CdCsAs (100) surface (P4/nmm, no. 129), 9.2 Å slab by HISS -> computed direct band gap 1.123 eV
ordered Cd0.5Zn0.5S (110) surface (Pmc21, no. 26), 6.8 Å slab by HISS -> computed direct band gap 3.413 eV
Bi3PS3 (010) surface (P21/m, no. 11), 10.2 Å slab by r2SCAN -> computed direct band gap 0.264 eV
Pt2SSe2Te (P21, no. 4), ultrathin sheet, 2-layer stack by mTASK -> computed direct band gap 1.738 eV
KGeF3, film with its surfaces parallel to the (100) planes, ca. 14 Å thick, in the ordered crystal's own setting, outermost K sites occupied by Rb by PBEsol -> computed direct band gap 3.471 eV
AgP2BiSe6 (R-3, no. 148), ultrathin sheet, layer number N = 1 by HSE06@PBE -> computed direct band gap 2.467 eV; vs expt.: AgP2BiSe6 (R-3): smallest direct gap = 1.67 eV (at 20 K, by thermoreflectance, on a thin flake)
TlCdBr3 (Pnma) by r2SCAN -> computed direct band gap 3.276 eV
Cd2SeTe (Pmc21), (010) surface, 7.7 Å film by HSE12s+SOC -> computed direct band gap 1.716 eV